First-principles data

| Formula | Symmetry | Case | Functional | Remark | WF [eV] | measured |
|---|---|---|---|---|---|---|
| (001)-oriented ordered NiGe0.5Si0.5 surface | P21/m, No. 11 | 17.3 Å slab | DFT-r2SCAN | - | 4.57 | - |
| TiSi | Cmmm | (100) surface, 5.4 Å film | DFT-r2SCAN | - | 3.90 | - |
| D024 TiPd3 | P63/mmc | (0001) surface, 11.3 Å film | DFT (LDA) | - | 5.17 | - |
| (010)-oriented NbMn surface | Cmmm, No. 65 | 13.4 Å slab | DFT (LDA) | doubtful | 4.71 | - |
| (111)-oriented fcc Pd surface | - | 13.7 Å slab | DFT-PBE | - | 5.26 | work function = 5.44 eV ((111) face) |
| (010)-oriented MnP-type PdSi surface | - | 3.4 Å slab | DFT-PBEsol | - | 4.68 | - |
| Ta | - | (110) film, ~14 Å thick, outermost Ta replaced by Ti | DFT-PBEsol | - | 4.10 | - |
| (10-11)-oriented rhombohedral Bi surface | - | 7.6 Å slab | DFT-PBE | doubtful | 4.27 | Bi (R-3m): work function = 4.35 eV (polycrystal) |
| (001)-oriented Ni surface | Fm-3m, No. 225 | 7.0 Å slab | DFT-PBE | - | 4.91 | work function = 5.22 eV ((001) face) |
| TiNbO4 | I-4m2 | (100) surface, 5.9 Å film | HSEsol | doubtful: this k-mesh is coarse for a metal | 3.74 | - |
| TiMoGe2 | P-6m2 | (010) surface, 4.5 Å film | DFT-r2SCAN | - | 3.80 | - |
| InTe | I4/mcm | (101) surface, 10.8 Å film | DFT-PBEsol | - | 4.27 | - |
| (001)-oriented tetragonal WSi2 surface | I4/mmm, No. 139 | 11.8 Å slab | DFT-PBEsol | - | 4.53 | WSi2 (I4/mmm): work function = 4.7 eV (approximate mid-value of reported values) |
| (110)-oriented half-Heusler YNiBi surface | F-43m, No. 216 | 13.5 Å slab | DFT-PBEsol | - | 3.58 | - |
| (110)-oriented TiAu4 surface | I4/m, No. 87 | 13.7 Å slab | r²SCAN+rVV10 | - | 5.04 | - |
| (001)-oriented η-AuSn4 surface | Ccce, No. 68 | 9.8 Å slab | DFT-r2SCAN | - | 4.43 | - |
| (100)-oriented AuCd-type MoPt surface | - | 6.8 Å slab | DFT-PBE | - | 5.12 | - |
| TiMoN2 | P-6m2 | (11-20) surface, 5.7 Å film | DFT (LDA) | - | 3.96 | - |
| Hg2PBr | R3m | sheet, 1 layer | PBE+D4 | doubtful | 3.90 | - |
| (001)-oriented RuRh surface | C2/m, No. 12 | 12.3 Å slab | DFT-PBEsol | - | 5.14 | - |
| (001)-oriented NiCu surface | C2/m, No. 12 | 8.4 Å slab | DFT (LDA) | - | 5.01 | - |
| (100)-oriented TaVP2 surface | Imm2, No. 44 | 9.7 Å slab | DFT-PBE | - | 4.71 | - |
| (001)-oriented Ni2CuSn surface | Cmcm, No. 63 | 6.5 Å slab | DFT-PBE | - | 4.58 | - |
| (110)-oriented tetragonal NiZn surface | - | 9.4 Å slab | DFT-r2SCAN | - | 4.49 | - |
| (001)-oriented FeGa3 surface | P42/mnm, No. 136 | 16.4 Å slab | AM05 | doubtful | 4.31 | - |
| V2Cl3Br3 | - | sheet | DFT (LDA) | doubtful | 5.98 | - |
| MoS2 | - | chlorine on the sulfur site in a sheet, x_Cl = 12.5% | DFT-PBEsol | doubtful | 4.09 | - |
| (010)-oriented WSiGe surface | Pmmn, No. 59 | 16.1 Å slab | DFT (LDA) | - | 4.71 | - |
| RhGe | Pnma | (001) surface, 6.5 Å film | DFT-PBEsol | - | 4.68 | - |
| (100)-oriented rutile-type RuO2 surface | - | 8.9 Å slab | DFT-r2SCAN | - | 5.78 | RuO2 (P42/mnm): work function = 5 eV (approximate, electrode) |
| pyrite-type NiS2 | Pa-3 | (001) surface, 11.0 Å film | DFT-PBE | - | 5.00 | - |
| (11-20)-oriented ordered Ga0.5Al0.5Sb surface | R3m, No. 160 | 6.5 Å slab | revPBE+D3(BJ) | - | 4.54 | - |